ThB12 in Fm-3m was studied in r²SCAN+SOC, where its formation energy equals -0.26 eV/atom. Within DFT-PBE, TiSn2S6 in P-3m1 (remark: doubtful: it includes the strain energy of another functional's geometry) is found to have a formation energy of -0.61 eV/atom. double perovskite Ca2MnReO6 was studied in PBE+U, where its formation energy equals -2.67 eV/atom. Co2Ni in I4/mcm was studied in DFT-PBEsol, where its formation energy equals 0.25 eV/atom. BaPd2Bi2 in P4/mmm was studied in SCAN (remark: doubtful: it includes the strain energy of another functional's geometry), where its formation energy equals -0.57 eV/atom. Within MACE-MPA-0 (machine-learned potential), La2RuAlO6 in I4/m is found to have a formation energy of -2.82 eV/atom. HgIn2Te4 in Aem2 was studied in revTPSS (remark: doubtful: it includes the strain energy of another functional's geometry), where its formation energy equals -0.24 eV/atom. Within vdW-DF-C09, MgTiS3 in P4mm is found to have a formation energy of -1.23 eV/atom. Within PBE+D3, half-Heusler MgCuSb in F-43m is found to have a formation energy of -0.28 eV/atom. Within rev-vdW-DF2, ZrWSn2S4 in P-6m2 is found to have a formation energy of -0.90 eV/atom. NbReS4 in P-3m1 was studied in PBE+D3(BJ), where its formation energy equals -0.80 eV/atom. Au2Si in P63/mmc was studied in AM05 (remark: doubtful: it includes the strain energy of another functional's geometry), where its formation energy equals 0.15 eV/atom. Within PET-OMAD-S (machine-learned potential), C40 TaSi2 in P6222 is found to have a formation energy of -0.58 eV/atom. Measurements on TaSi2 (P6222) find a formation enthalpy of -27.7 kcal/mol (C40, 298 K). Within PET-MAD-S 1.6 (machine-learned potential), Si5C3Ge2 in I-4m2 is found to have a formation energy of 0.18 eV/atom. Within PET-OMat-S (machine-learned potential), ordered W0.5Mo0.5N in P-3m1 is found to have a formation energy of -0.38 eV/atom. HfN in P63/mmc was studied in DFT (LDA), where its formation energy equals -2.41 eV/atom. As measured, HfN (Fm-3m) has a formation enthalpy of -374 kJ/mol (298 K).